crystal  symmetry  system  functional  remark  result  experimental value
InTe  R3m  As substituting for Te (site 2 of 2), 1 in 14  r2SCAN+D3(BJ)  -  unit-cell edge length a 4.321 Å; c-axis lattice parameter 26.06 Å; average bond length at the dopant site (3 nearest neighbors) 2.615 Å; ΔV/V (per-atom volumes) -2.307 %  -
alpha-silicon nitride  -  Ge-on-Si substitution (Ge_Si) (site 2 of 2), 1 of 12 replaced  PET-OMat-S (machine-learned potential)  -  substitution energy 2.58 eV  -
CuS2  Pa-3  Ni substituting for Cu, 1 in 8  PET-OMat-S (machine-learned potential)  -  substitution energy -0.61 eV  -
fcc titanium(001) surface  -  4.1 Å thick film  PET-MAD-S 1.6 (machine-learned potential)  -  surface energy 1.58 J m⁻²  Ti (phase not stated): mean surface energy = 1.7 J/m² (high temperature, printed temperature unit doubtful)
β-tin-type InSb  I-4m2  Hg substituting for In, under -1% of biaxial strain in the (001) plane, 12.5% Hg  BLYP  -  D(E) averaged from about 0.4 eV below to about 0.4 eV above EF 0.381 states/eV per atom  -
BiCuSeO(100) surface  No. 129  3.9 Å thick film  DFT-r2SCAN  -  valence band maximum below the vacuum level 3.89 eV  -
La2Pd2Cd(101) surface  No. 127  3.5 Å thick film  DFT-PBEsol  doubtful  D(E) averaged from about 0.2 eV below to about 0.2 eV above EF 0.796 states/eV per atom  -
Pb4TeSe3  C2/m  -  DFT-r2SCAN  -  mean atomic volume 30.8 Å3/atom  -
HfZrSiGeO8  No. 119  -  MACE-MPA-0 (machine-learned potential)  -  bulk modulus K 201 GPa  -
Sn3S2Se3Te  -  sheet  DFT-PBE  -  CBM depth below vacuum 5.31 eV  -
strontium cerate (SrCeO3)  No. 156  neutral O monovacancy (V_O) (9-fold site), simulation box of 45 atoms  DFT-r2SCAN  -  M_tot per cell 2 μ_B; maximum local spin moment 0.335 μ_B  -
Mo4S7Te  Pm  Fe substituting for Mo (site 1 of 4), 25% Fe  PBEsol+U  doubtful: the moment doesn't fit the electron count, so bands are partly filled on this k-mesh  M_tot per cell 2.228 μ_B; maximum local spin moment 2.836 μ_B  -
Al2AsN  Cm  (010) surface, 3.6 Å film  DFT-PBEsol  -  surface energy 0.43 J m⁻²  -
Bi2Te2Se  No. 160  neutral Bi monovacancy (V_Bi) (next to 3 Se and 3 Te), simulation box of 35 atoms  DFT (LDA)  -  calculated largest energy gap near the Fermi level 0.590 eV; calculated gap between the highest occupied and lowest unoccupied levels 0.000 eV  undoped Bi2Te2Se (kawazulite, rhombohedral tetradymite-type, R-3m): band gap = 0.3 eV (single crystal, 295 K, infrared reflectance with Kramers-Kronig analysis)
ordered Zr0.5Ti0.5C  No. 59  -  MACE-MPA-0 (machine-learned potential)  -  mean atomic volume 11.8 Å3/atom  -
arsenic trisulfide (As2S3)  -  sheet  WC  -  CBM depth below vacuum 3.76 eV  -